monoclinic Ga3 In4 N7 (Cm) / PBE0+SOC / calculated widest gap near the Fermi level: 1.725 eV / calculated gap between filled and empty levels: 1.725 eV
Na4GeO4 (P-1) / HSEsol / calculated widest gap near the Fermi level: 4.671 eV / calculated gap between filled and empty levels: 4.671 eV
orthorhombic Ag2 K2 S4 Ti1 (C222), Ta_Ti defect, 1 of 4 replaced / DFT-HSE06 / calculated widest gap near the Fermi level: 2.507 eV / calculated gap between filled and empty levels: 0.000 eV
K2NiF4-type Rb2NiF4, neutral V_Rb defect, periodic cell with 28 atoms / DFT-HSE06 (remark: doubtful: the run may have ended in a false, metastable or unconverged electronic or spin state) / calculated widest gap near the Fermi level: 3.864 eV / calculated gap between filled and empty levels: 0.337 eV / largest spin moment on one atom: 2.253 μB
Fr4IrO4 (C2/m) / HISS (remark: not the ground state) / calculated widest gap near the Fermi level: 2.641 eV / calculated gap between filled and empty levels: 2.641 eV / largest spin moment on one atom: 1.514 μB
orthorhombic Al1 As3 Ga3 N1 (Pmm2) / DFT-HSE06 / calculated widest gap near the Fermi level: 0.603 eV / calculated gap between filled and empty levels: 0.603 eV
monoclinic Mg3 S7 Zn4 (Cm), neutral V_Zn defect (site 2 of 4), periodic cell with 42 atoms / DFT-HSE06 / calculated widest gap near the Fermi level: 3.045 eV / net spin moment of the cell: 2 μB / largest spin moment on one atom: 0.326 μB
triclinic Be1 Cd3 Te6 Zn2 (P1), neutral V_Zn defect (site 2 of 2), periodic cell with 24 atoms / DFT-HSE06 / calculated widest gap near the Fermi level: 1.988 eV / calculated gap between filled and empty levels: 0.000 eV
cubic Au3 Se4 V1 (P-43m), neutral Vac_V defect, periodic cell with 32 atoms / DFT-HSE06 (remark: doubtful: the run may have ended in a false, metastable or unconverged electronic or spin state) / calculated widest gap near the Fermi level: 0.956 eV / calculated gap between filled and empty levels: 0.000 eV
trigonal Ag1 F6 Ru1 (P-31c), Fe_Ru defect, 1 of 6 replaced / optB88-vdW / calculated widest gap near the Fermi level: 0.569 eV / calculated gap between filled and empty levels: 0.569 eV
tetragonal TiS2 (titanium(IV) sulfide) (I41/amd), Se_S defect, 1 of 32 replaced / PBE0-1/3 (remark: doubtful: the cells may differ in a second way, such as a distortion that only some of them made, so their differences needn't come from the stated change) / calculated widest gap near the Fermi level: 1.550 eV / calculated gap between filled and empty levels: 1.550 eV; vs measured: TiS2 (P-3m1): band gap 0.3 eV (give or take 0.1, an indirect gap, at an unstated temperature, by angle-resolved photoemission, on a nearly stoichiometric sample)
hexagonal B1 Mg2 N3 Zn1 (P63/mmc) / DFT-HSE06 / calculated widest gap near the Fermi level: 2.104 eV / calculated gap between filled and empty levels: 2.104 eV
SnGe5SeTe5 (Pm), Cu substituting for Sn, 1 in 4 / DFT-PBEsol / calculated widest gap near the Fermi level: 0.318 eV / calculated gap between filled and empty levels: 0.000 eV
FrPbF3 (Pm-3m) / DFT-HSE06 / calculated widest gap near the Fermi level: 3.895 eV / calculated gap between filled and empty levels: 3.895 eV
Cs2Pb2STe2 (C2/m), neutral Cs vacancy, 28-atom cell / DFT-PBEsol / calculated widest gap near the Fermi level: 0.908 eV / calculated gap between filled and empty levels: 0.000 eV
wurtzite cadmium telluride / r2SCAN+D3(BJ)-ATM / calculated widest gap near the Fermi level: 1.258 eV / calculated gap between filled and empty levels: 1.258 eV; vs measured: CdTe (P63mc): band gap 1.47 eV (film, UV-Vis absorption)